Calculated properties

* SrPd2Ga2 [I4/mmm], compare: mixture: RPBE GGA-RPBE atomic volume 21.56 Å³ per atom, energy of formation E_f at the RPBE level -0.687 eV/atom
* K2HfS2F2 [C2/c]: r2SCAN+rVV10 ΔEf -2.59 eV/atom
* Li3AgTe4 [Pnma]: r2SCAN+rVV10 magnetic moment 0.00 μB per atom
* double perovskite NaBa2IO6: r²SCAN maximum zone-center phonon frequency without the nonanalytic correction 721 cm-1, IR intensity ratio I_max/ΣI 38 %, IIR of the most intense line 1895 km/mol per formula unit, volume-normalised total infrared band strength 33.88 km/mol per Å³; vs experimental value: highest zone-centre phonon 713 cm⁻¹ (powder, Raman)
* CsIr2In9 [P6/mmm]: r²SCAN ΔEf -0.32 eV/atom
* B2SeS [P3m1]: r2SCAN, averaged at 300 K average effective mass of holes 0.75 mₑ
* CsLiMnS2 [I-4m2]: r²SCAN volume per atom 24.0 Å³ per atom
* TlSnF3 [P4/nmm]: r2SCAN+rVV10 (remark: without LO-TO splitting) highest-frequency Γ mode without LO–TO splitting 412 cm-1
* Pb3IF5 [P4/nmm]: r2SCAN+rVV10 min. optical phonon freq. (Γ point) 20 cm-1, highest phonon frequency at Γ with the non-analytical term correction 336 cm-1, smallest eigenvalue of the total (electronic + ionic) static dielectric tensor 14.74
* HgTaVO6 [Cm]: r2SCAN+D4 (remark: without LO-TO splitting) highest-frequency Γ mode without LO–TO splitting 929 cm-1
* In3Nb2MoS6 [P-62m], wavelength: 633, thickness: 10: r2SCAN, for the best-conducting or the mean polarisation (remark: above a zero of ε1 at 1.64 eV that is too damped to count) lowest plasmon energy (best-conducting or mean polarization) 8.70 eV
* PtAg [P63/mmc]: GGA-PBEsol electron-phonon resistivity at 300 K 4.2 μΩ-cm
* scheelite-type HfSiO4 [I41/a]: r²SCAN density ρ 7.71 g/cm³, signed distance to the hull of all other phases (positive above) 71 meV atom⁻¹, atomization energy per atom 7.11 eV/atom; vs experimental value: density 7.76 g/cm³ (scheelite type)
* Li2MoO3(TeO3) [P-3]: r2SCAN+rVV10 magnetic moment 0.00 μB per atom
* TlGeI2Cl [Cc]: r2SCAN with spin-orbit coupling VB-edge spin splitting Δv from r2SCAN 1 meV, valence-band-edge Rashba constant calculated with r²SCAN 0.25 eV Å, proportion of spin along one axis at the top of the valence band (r2SCAN meta-GGA) 90 %, overall single-axis fraction of the VBM spin texture (r2SCAN) 90 %, r2SCAN spin splitting at the conduction band minimum 3 meV
* smirnite (Bi2O2(TeO3)): DD-r2SCANH with spin-orbit coupling calculated E_gap 3.63 eV; vs experimental value: band gap 3.21 eV
* Ta3ReTc2 [P-3m1]: r²SCAN density ρ 15.97 g/cm³, signed distance to the hull of all other phases (positive above) 1 meV atom⁻¹, atomization energy per atom 7.88 eV/atom, total density of states (TDOS) at EF 0.20 per eV per atom
* Be2ThB2O7 [Pnma]: r²SCAN (remark: without LO-TO splitting) highest-frequency Γ mode without LO–TO splitting 1202 cm-1
* CuIn2 [Fm-3m]: isotropic Eliashberg theory in PBEsol superconducting critical temperature Tc from the isotropic Eliashberg equations 0.0 K
* BaCaNi4P4 [P4/mmm], wavelength: 800, thickness: 10: GGA-PBEsol minimum plasma energy over polarizations 2.56 eV, intermediate principal plasma energy normalized to the largest 1, R(800 nm) 59 %, plasmonic quality factor −ε1/ε2 at 800 nm 0.89, L* 71, CIE a* -11
* PbBrCl3 [P21/c]: r2SCAN+rVV10 volume per atom 28.2 Å³ per atom
* TlNbI6 [R-3]: r2SCAN+rVV10 magnetic moment 0.00 μB per atom
* Cs2PoO3 [P21/c], temperature: 300: r²SCAN phonon thermal conductivity κph in the direction where it is highest, from the Boltzmann equation with r2SCAN at 300 K 0.77 W/m-K, r2SCAN-BTE orientationally averaged lattice thermal conductivity at 300 K in the isotopically pure limit 0.67 W/m-K, 4ph scattering rate Γ_4ph normalised by the total rate for heat-carrying modes at 300 K (BTE with r2SCAN force constants) 16 %, Λ at κ_cum/κL = 0.5 (r2SCAN phonon BTE, 300 K) 8.2 nm, κL along a at 300 K (BTE, r2SCAN) 0.57 W/m-K, b-axis κl at T = 300 K obtained by solving the BTE with the r²SCAN functional 0.72 W/m-K
* Pd5AlI2 [I4/mmm]: linear response in PBEsol electron-phonon coupling constant λ 0.19